| Compound | Symmetry | Case | Method | Remark | Theoretical electronic band gap [eV] | measured |
|---|---|---|---|---|---|---|
| Ta2IrNi8 | C2/m | - | r2SCAN+rVV10 | - | 0.00 | - |
| monoclinic TiSn$_2$S$_2$Te$_2$Se$_2$ | C2/m | (100)-plane biaxial strain: -3%, cell clamped out of plane | HSE06+D3(BJ) | - | 0.00 | - |
| tetragonal LiAgScAlS$_4$ | I$\bar{4}$ | - | MGGAC | - | 2.93 | - |
| Hf3IrPdIn3 | P-6 | +1% biaxial strain in the (11-20) plane | BEEF-vdW | - | 0.00 | - |
| MnFeRhGe | F-43m | - | DFT-LDA | - | 0.00 | - |
| monoclinic InGeSb | Cm | - | HSE06 hybrid DFT | - | 0.00 | - |
| rutile VO$_2$ | - | +1.5% [001]/[100] shear strain | HSE06 hybrid DFT | doubtful: the cells may be in different spin or electronic states, so their differences needn't come from the stated change | 1.53 | unstrained VO2 (monoclinic): band gap 0.7 eV (semiconducting phase below 68 C) |
| orthorhombic ZrPdSi | Pnma | - | vdW-DF | - | 0.00 | - |
| monoclinic SrCaSnPbTe$_4$ | P2/m | - | LDA (VWN) | - | 1.14 | - |
| rhombohedral GaAl$_6$Sb$_4$As$_3$ | R3m | +1.5% equibiaxial strain in (0001) | GGA-PBEsol | - | 0.18 | - |
| monoclinic LaY$_3$Ge$_2$Mo$_2$O$_{16}$ | C2 | (010)-plane biaxial strain: +3%, cell clamped out of plane | HSE06 hybrid DFT | - | 3.63 | - |
| orthorhombic Ga$_2$Al$_4$P$_3$Sb$_3$ | Pmm2 | - | AM05 | - | 0.51 | - |
| β-InSe | P63/mmc | +2.4% shear strain between [1-100] and [11-20] | GW (G0W0@PBE) | - | 1.21 | InSe (P63/mmc): band gap 1.34 eV (as the energy of the lowest free exciton, at 17 K, by optical absorption, on a single crystal) |
| rhombohedral Sb$_2$S$_2$Se | R$\bar{3}$m | - | r2SCAN+D3(BJ) | - | 0.64 | Sb2S2Se (alloy, Pnma): band gap 1.42 eV (film, optical transmission) |
| orthorhombic Rb$_2$Ag$_2$ZrSe$_4$ | C222 | under 2 GPa pressure | HSE06 hybrid DFT | - | 2.62 | - |
| Li2TeCl6 | P-31c | - | HSE06+D3(BJ) | - | 3.75 | - |